Calculated properties

Compound, Space group, System, experimental value, Functional, Theoretical bandgap [eV]
CuAg, Pmmn, -, -, r2SCAN meta-GGA, 0.00
Ir₂LaSiAs, I4mm, -, -, DFT (PBEsol), 0.00
AlIr₂ZrY, I4̄m2, -, -, BEEF-vdW, 0.00
InSbO₃, R3m, -, -, r2SCAN meta-GGA, 3.44
AgZn2AlS4, I-42m, -, -, MGGAC, 2.95
ScN, P6₃/mmc, fixed YN cell, "unstrained ScN (rock salt, Fm-3m): band gap 1.2 eV (ARPES)", HSE06 hybrid DFT, 1.62
Cs2Ca2AsSb, P4mm, -, -, mBEEF, 2.19
MgCu4Al, F-43m, on the lattice of MgCu4In, -, HSE06 hybrid DFT, 0.00
CuHg2InTe4, Cm, -, -, r2SCAN meta-GGA, 0.00
ordered Ge₀.₃Si₀.₇, Imm2, -, "Ge0.3Si0.7 (alloy, amorphous): optical gap 1.5 eV (film, hydrogenated (a-SiGe:H), Tauc plot)", r2SCAN meta-GGA, 0.61
scrutinyite (PbO₂), -, strained +3.6% in shear between [001] and [100], "unstrained PbO2 (β, P42/mnm): optical gap 1.7 eV", HSE06 hybrid DFT, 0.38
GaAl₂PBi₂, P3m1, -, -, HSE06 hybrid DFT, 0.00